Computed values

1. ordered Cd0.5Zn0.5O in P3m1, trigonal: GGA-PBE unit cell dimension a 3.430 Å, lattice parameter c 5.678 Å, D_calc 6.021 g/cc, nearest-neighbor distance averaged over all atoms 2.044 Å, shortest Cd–neighbor distance in the first coordination shell 2.178 Å, longest Cd–neighbour distance in the first coordination sphere 2.222 Å
2. CdMg2Ge3O6 in Cm, monoclinic, at 3 GPa: GGA-PBEsol unit cell dimension a 13.27 Å, lattice parameter b 3.032 Å, lattice parameter c 7.790 Å, D_calc 5.053 g/cc, nearest-neighbor distance averaged over all atoms 1.943 Å, shortest Ge–neighbor distance in the first coordination shell 1.883 Å
3. Pb3Mg in Pm-3m, cubic: GGA-PBEsol unit cell dimension a 4.807 Å, D_calc 9.656 g/cc, nearest-neighbor distance averaged over all atoms 3.399 Å
4. AlTiPr2O6 in R-3, rhombohedral, +1% uniaxial strain along [0001]: GGA-PBE unit cell dimension a 5.467 Å, lattice parameter c 13.41 Å, D_calc 6.499 g/cc, nearest-neighbor distance averaged over all atoms 2.033 Å, shortest Pr–neighbor distance in the first coordination shell 2.474 Å, longest Pr–neighbour distance in the first coordination sphere 2.474 Å
5. BiSn in Cmce, orthorhombic: GGA-PBE unit cell dimension a 11.32 Å, lattice parameter b 6.484 Å, lattice parameter c 6.593 Å, D_calc 8.998 g/cc, nearest-neighbor distance averaged over all atoms 3.233 Å, minimum distance from Bi to any other atom 3.337 Å
6. SrHfO3 in P4mm: GGA-PBEsol unit cell dimension a 4.110 Å, lattice parameter c 4.133 Å, D_calc 7.470 g/cc, nearest-neighbor distance averaged over all atoms 2.181 Å [measured: SrHfO3 (perovskite): density = 7.74 g/cm³ (from unit-cell volume)]
7. ordered BiSbS1.5Te1.5 in R3m, rhombohedral: PBE+D3(BJ) unit cell dimension a 4.135 Å, lattice parameter c 57.11 Å, D_calc 6.718 g/cc, nearest-neighbor distance averaged over all atoms 2.913 Å, shortest Bi–neighbor distance in the first coordination shell 2.766 Å, longest Bi–neighbour distance in the first coordination sphere 3.027 Å
8. Ba3Cd2As4 in C2/m: GGA-PBE unit cell dimension a 17.29 Å, lattice parameter b 4.654 Å, lattice parameter c 7.414 Å, D_calc 5.625 g/cc, nearest-neighbor distance averaged over all atoms 2.926 Å, cell angle beta (conventional cell) 112.0 deg [measured: a = 17.089, b = 4.608, c = 7.304 Å (single crystal, 296 K, single-crystal X-ray diffraction, on the paper's own axes)]
9. ordered Al0.75Ga0.25P in P-43m, cubic, +0.8% biaxial strain in the (111) plane: GGA-PBE unit cell dimension a 5.528 Å, D_calc 2.699 g/cc, nearest-neighbor distance averaged over all atoms 2.385 Å, shortest P–neighbor distance in the first coordination shell 2.383 Å, longest P–neighbour distance in the first coordination sphere 2.404 Å, lattice strain perpendicular to the (111) planes -0.353 %
10. Sn4Si4C5Ge3 in P3m1, trigonal, at 6 GPa: rev-vdW-DF2 unit cell dimension a 3.379 Å, lattice parameter c 26.27 Å, D_calc 5.530 g/cc, nearest-neighbor distance averaged over all atoms 2.075 Å, shortest Ge–neighbor distance in the first coordination shell 2.255 Å, longest Ge–neighbour distance in the first coordination sphere 2.685 Å
11. FeNiPBr, 2D form, -0.8% uniaxial strain in its plane, at right angles to a shortest lattice vector: GGA-PBEsol unit cell dimension a 3.477 Å, lattice parameter b 3.679 Å, nearest-neighbor distance averaged over all atoms 2.193 Å, thickness excluding van der Waals radii 2.792 Å, shortest Fe–neighbor distance in the first coordination shell 2.160 Å, longest Fe–neighbour distance in the first coordination sphere 2.542 Å
12. Li2AgSb in Cmcm, +1.6% biaxial strain in the (001) plane: GGA-PBE unit cell dimension a 8.222 Å, lattice parameter b 7.506 Å, lattice parameter c 5.502 Å, D_calc 4.764 g/cc, nearest-neighbor distance averaged over all atoms 2.811 Å, shortest Sb–neighbor distance in the first coordination shell 2.744 Å
13. SnSiGeO6 in P1, +2.4% biaxial strain in the (010) plane: GGA-PBEsol unit cell dimension a 5.011 Å, lattice parameter b 5.117 Å, lattice parameter c 5.910 Å, D_calc 3.947 g/cc, nearest-neighbor distance averaged over all atoms 1.708 Å, shortest Sn–neighbor distance in the first coordination shell 1.945 Å
14. half-Heusler SnPtMn, at 6 GPa: GGA-PBEsol unit cell dimension a 6.027 Å, D_calc 11.19 g/cc, nearest-neighbor distance averaged over all atoms 2.610 Å, shortest Pt–neighbor distance in the first coordination shell 2.610 Å, longest Pt–neighbour distance in the first coordination sphere 2.610 Å, volumetric strain -4.416 % [measured: SnPtMn (F-43m) at ambient pressure: a = 6.263 Å (diffraction)]
15. PdCs2I6 in I4/mmm, tetragonal, +1% biaxial strain in the (001) plane: GGA-PBEsol unit cell dimension a 8.954 Å, lattice parameter c 8.952 Å, D_calc 5.246 g/cc, nearest-neighbor distance averaged over all atoms 2.975 Å, shortest I–neighbor distance in the first coordination shell 2.633 Å, longest I–neighbour distance in the first coordination sphere 3.029 Å [measured: unstrained PdCs2I6 (I4/mmm): a = 8.987, c = 9.24 Å (single crystal, single-crystal X-ray diffraction)]
16. Ba3AlAs3 in Cmce, +4.5% biaxial strain in the (001) plane: GGA-PBEsol unit cell dimension a 20.61 Å, lattice parameter b 7.122 Å, lattice parameter c 12.92 Å, D_calc 4.651 g/cc, nearest-neighbor distance averaged over all atoms 2.858 Å, shortest Al–neighbor distance in the first coordination shell 2.529 Å [measured: Ba3AlAs3 (Cmce): a = 19.854 Å (single crystal, 200 K, single-crystal X-ray diffraction, on the paper's own axes); unstrained Ba3AlAs3 (orthorhombic, Cmce): density = 4.87 g/cm³ (200 K, from X-ray cell)]
17. SnGe5Se6 in Pm, +1% biaxial strain in the (001) plane: GGA-PBEsol unit cell dimension a 4.070 Å, lattice parameter b 12.05 Å, lattice parameter c 5.684 Å, D_calc 5.695 g/cc, nearest-neighbor distance averaged over all atoms 2.669 Å, shortest Se–neighbor distance in the first coordination shell 2.636 Å
18. CrMo2NbN4 in P2/m, monoclinic, -1.5% biaxial strain in the (100) plane: GGA-PBE unit cell dimension a 4.984 Å, lattice parameter b 2.822 Å, lattice parameter c 5.503 Å, D_calc 8.429 g/cc, nearest-neighbor distance averaged over all atoms 2.114 Å, shortest Cr–neighbor distance in the first coordination shell 2.081 Å
19. CsCl-type CdAg: GGA-PBE unit cell dimension a 3.392 Å, D_calc 9.373 g/cc, nearest-neighbor distance averaged over all atoms 2.938 Å [measured: a = 3.33 Å (β', CsCl type, 298 K)]
20. ordered Ge0.5Si0.5O2 in C2, monoclinic: GGA-PBEsol unit cell dimension a 4.985 Å, lattice parameter b 8.915 Å, lattice parameter c 8.448 Å, D_calc 2.915 g/cc, nearest-neighbor distance averaged over all atoms 1.650 Å, cell angle beta (conventional cell) 91.31 deg
21. GaPdCo6N2 in P4/mmm, tetragonal: GGA-PBEsol unit cell dimension a 3.711 Å, lattice parameter c 7.441 Å, D_calc 9.038 g/cc, nearest-neighbor distance averaged over all atoms 2.001 Å, shortest Ga–neighbor distance in the first coordination shell 2.563 Å, longest Ga–neighbour distance in the first coordination sphere 2.624 Å
22. SnSi2Ge3 in P3m1, +1% uniaxial strain along [0001]: GGA-PBEsol unit cell dimension a 4.047 Å, lattice parameter c 10.07 Å, D_calc 4.567 g/cc, nearest-neighbor distance averaged over all atoms 2.446 Å, shortest Sn–neighbor distance in the first coordination shell 2.559 Å, longest Sn–neighbour distance in the first coordination sphere 2.655 Å
23. W3NbS8 in Cm, monoclinic, -1% uniaxial strain along [010]: r2SCAN+D3(BJ) unit cell dimension a 11.18 Å, lattice parameter b 6.376 Å, lattice parameter c 6.321 Å, D_calc 6.941 g/cc, nearest-neighbor distance averaged over all atoms 2.405 Å, shortest W–neighbor distance in the first coordination shell 2.400 Å
24. BiMn3Ag2O8 in R-3m, rhombohedral: PBE+U unit cell dimension a 6.083 Å, lattice parameter c 16.95 Å
25. IrLaSi3 in I4mm, tetragonal: GGA-PBE unit cell dimension a 4.298 Å, lattice parameter c 9.897 Å, D_calc 7.545 g/cc, nearest-neighbor distance averaged over all atoms 2.550 Å [measured: a = 4.282, c = 9.838 Å (diffraction)]
26. Hf3Zr2S10, sheet: r2SCAN meta-GGA unit cell dimension a 3.660 Å, lattice parameter b 31.69 Å, nearest-neighbor distance averaged over all atoms 2.546 Å, thickness excluding van der Waals radii 2.892 Å, shortest Hf–neighbor distance in the first coordination shell 2.539 Å, longest Hf–neighbour distance in the first coordination sphere 2.545 Å
27. V2Ag4O7 in P-3m1, trigonal: PBE+U unit cell dimension a 5.851 Å, lattice parameter c 7.687 Å
28. ordered W0.5Mo0.5Se1.5Te0.5, 2D form: GGA-PBEsol unit cell dimension a 3.325 Å, lattice parameter b 5.752 Å, nearest-neighbor distance averaged over all atoms 2.551 Å, thickness excluding van der Waals radii 3.550 Å
29. NiCoSi2 in P21, monoclinic, +1% uniaxial strain along [001]: GGA-PBE unit cell dimension a 4.444 Å, lattice parameter b 4.452 Å, lattice parameter c 4.513 Å, D_calc 6.465 g/cc, nearest-neighbor distance averaged over all atoms 2.341 Å, shortest Ni–neighbor distance in the first coordination shell 2.358 Å
30. BiAgCs2IBr5 in I4mm, tetragonal, at 4 GPa: GGA-PBEsol unit cell dimension a 7.637 Å, lattice parameter c 11.10 Å, D_calc 5.689 g/cc, nearest-neighbor distance averaged over all atoms 2.896 Å, shortest Br–neighbor distance in the first coordination shell 2.607 Å, longest Br–neighbour distance in the first coordination sphere 2.782 Å
31. GaBaLiP2 in I-4m2, tetragonal, -2% uniaxial strain along [001]: GGA-PBEsol unit cell dimension a 3.991 Å, lattice parameter c 12.81 Å, D_calc 4.490 g/cc, nearest-neighbor distance averaged over all atoms 2.629 Å, shortest Ba–neighbor distance in the first coordination shell 3.335 Å, longest Ba–neighbour distance in the first coordination sphere 3.335 Å
32. ordered Mg0.5Zn0.5O in P3m1, trigonal, P3m1 order with 33% unlike pairs: GGA-PBEsol unit cell dimension a 3.262 Å, lattice parameter c 15.40 Å, D_calc 4.272 g/cc, nearest-neighbor distance averaged over all atoms 1.971 Å